According to r2SCAN, SrNi2Ga2 [P4/nmm] has a volume per atom of 17.6 A^3/atom.
At the HSE06 level, Cd2OSe [I-42d] (at 4 GPa) shows a volume per atom of 20.8 A^3/atom.
According to r²SCAN+D3(BJ), ZnGeO3 [P2_1/m] has a volume per atom of 11.9 A^3/atom.
According to PET-MAD-S 1.6+D3(BJ) (machine-learned potential), C13H10N4O5 [C2] (at 0.5 GPa) has a volume per atom of 9.3 A^3/atom. When C13H10N4O5 (C2) at ambient pressure is measured, the volume is 9.89 Å³/atom (120 K, diffraction).
At the PBEsol level, Ge5Si10C [P3m1] (+2% biaxial strain in the (0001) plane) shows a volume per atom of 20.4 A^3/atom.
At the OFR2 level, HfNbF6 [I4/mmm] shows a volume per atom of 17.5 A^3/atom.
According to HSE06, CaAu4Bi4 [I4/m] has a volume per atom of 27.0 A^3/atom.
According to WC, PdAu2In [P3m1] (-0.75% uniaxial strain along [11-20]) has a volume per atom of 17.8 A^3/atom.
At the PBEsol level, Cd2Hg5S7 [R3m] shows a volume per atom of 25.3 A^3/atom.
At the SevenNet-0 (machine-learned potential) level, ordered In0.4Ga0.6P0.8As0.2 [Cm] (at 6 GPa) shows a volume per atom of 21.6 A^3/atom.
At the r2SCAN level, Hf5AlRh4 [P4/mmm] (at 1.5 GPa) shows a volume per atom of 17.2 A^3/atom.
According to PBEsol, gamma′-Ni3Al (-1.6% uniaxial strain along [111]) has a volume per atom of 10.8 A^3/atom.
At the LDA level, MgZn8 [I4/mmm] shows a volume per atom of 14.1 A^3/atom.
At the PET-MAD-S 1.6 (machine-learned potential) level, CsRbH2 [P4/mmm] (-1.2% biaxial strain in the (110) plane) shows a volume per atom of 25.2 A^3/atom.
At the AM05 level, Ag3BiO4 [P-43m] shows a volume per atom of 17.2 A^3/atom.
According to rev-vdW-DF2, ordered HfSe1.8Te0.2 [P3m1] (-2% biaxial strain in the (0001) plane) has a volume per atom of 24.5 A^3/atom.
According to PET-MAD-S 1.6+D3(BJ) (machine-learned potential), CF4 [Cmc2_1] (at 1 GPa) has a volume per atom of 11.3 A^3/atom. In the lab, CF4 (C2/c) at ambient pressure shows a volume of 13.32 Å³/atom (diffraction).
According to MACE-MPA-0 (machine-learned potential), SnSiMn6Ge4 [P6/mmm] has a volume per atom of 15.3 A^3/atom.
According to rev-vdW-DF2, TiPtTe4 [P2/m] (at 1.5 GPa) has a volume per atom of 25.8 A^3/atom.
According to r2SCAN, Ca2ScSbO6 [Fm-3m] has a volume per atom of 12.7 A^3/atom.
According to PET-MAD-S 1.6+D3(BJ) (machine-learned potential), BaSrCaPbSe4 [P-1] (P-1 order) has a volume per atom of 30.1 A^3/atom.
According to HSE06, ordered Ga0.75Al0.25P0.5As0.5 [Fmm2] (+1.5% biaxial strain in the (100) plane) has a volume per atom of 22.1 A^3/atom.
At the r2SCAN level, Mn2IrRu2PtAl2 [P-4m2] shows a volume per atom of 13.6 A^3/atom.
At the PBEsol level, Rh7Ge [Pmm2] shows a volume per atom of 13.7 A^3/atom.